DFT results

Compound & Space group & System & Theory & Remark & Average volume per atom [Å³ per atom] & expt. \\
\hline
AgAlSe2SiTe2 & P1 & - & PET-OMAD-S (machine-learned potential) & - & 27.2 & - \\
N12OP6Zn4 & I-43m & - & r²SCAN & - & 11.2 & - \\
Ga2LaPt & Cmmm & -3% biaxial strain in the (010) plane & PET-OMat-S (machine-learned potential) & - & 20.9 & - \\
A15 Nb3Si & Pm-3n & +0.8% uniaxial strain along [001] & PET-OMat-S (machine-learned potential) & - & 16.9 & unstrained Nb3Si (Pm-3m): volume 18.79 Å³/atom (diffraction) \\
C14H12F4Br2N2 & P21/c & - & LDA & - & 10.1 & - \\
Al5GaP6 & P31m & -0.5% uniaxial strain along [11-20] & PBEsol & - & 20.4 & - \\
B2BaO6Pb & R-3 & - & HSE06 & - & 13.6 & - \\
ScHSSe & Cmc21 & - & MACE-MPA-0+D3(BJ) (machine-learned potential) & - & 20.5 & - \\
Cd4PbS5 & Imm2 & - & PET-MAD-S 1.6 (machine-learned potential) & - & 27.1 & - \\
RuSi2Ti2 & P4/mbm & - & PBEsol & - & 14.3 & - \\
BaLiTe3Y & P21/m & - & r²SCAN & - & 34.1 & - \\
Zr7Mn2 & C2/m & - & PBEsol & - & 19.3 & - \\
ordered Ge0.8125Sn0.1875 & R3m & - & r²SCAN & - & 25.1 & - \\
Cu2GeS3 & Imm2 & - & PET-OMAD-S (machine-learned potential) & - & 17.9 & - \\
ordered Hf1.5Ti0.5Cu & Amm2 & - & PET-OMat-S (machine-learned potential) & - & 17.9 & - \\
Mn3Ru5 & I4/mmm & - & MACE-MPA-0 (machine-learned potential) & not the ground state & 13.3 & - \\
Cr9W4 & R-3m & -1.6% biaxial strain in the (0001) plane & r²SCAN & - & 12.6 & - \\
Ca2OF2 & P-3m1 & - & PBEsol & - & 13.5 & - \\
Au2Ni6Pb11Sn & Pm & - & r²SCAN & - & 22.3 & - \\
CaIrO3-type magnesium metagermanate & - & at 4 GPa & PET-OMAD-S (machine-learned potential) & - & 9.0 & MgGeO3 (C2/c) at ambient pressure: volume 10.88 Å³/atom (293 K, diffraction) \\
Lu2Pd6Sc3Y & Immm & -0.5% uniaxial strain along [001] & PBEsol & - & 18.7 & - \\
BN3Zr4 & Pm-3m & at 8 GPa & r²SCAN & - & 12.2 & - \\
CsSScSe & R3m & - & LDA & - & 25.6 & - \\
Al4Co2NiPt & Pmm2 & - & MACE-MPA-0 (machine-learned potential) & - & 12.5 & - \\
In2Zr & I41/amd & - & r²SCAN & - & 22.2 & - \\
InPt3 & I4/mmm & - & SOGGA & - & 15.9 & InPt3 (Pm-3m): volume 15.86 Å³/atom (diffraction) \\
Ag4MgTi & Cmmm & -0.75% uniaxial strain along [100] & PBEsol & - & 16.6 & - \\
Co6Mo7 & R-3m & +1.5% uniaxial strain along [1-100] & CHGNet 0.3.0 (machine-learned potential) & - & 13.3 & - \\
BaBiCaF & P4/nmm & - & PBEsol & - & 29.7 & - \\
Co3Ni & P-6m2 & - & EAM (force field) & - & 11.1 & - \\
C6H18B3Cl6N3Ge3 & R3c & - & r²SCAN+D3(BJ) & - & 13.0 & - \\
Cl5Cs2Tl & I4mm & -1.5% uniaxial strain along [110] & r²SCAN0 & - & 36.5 & unstrained Cl5Cs2Tl (Pnma): volume 32.49 Å³/atom (diffraction) \\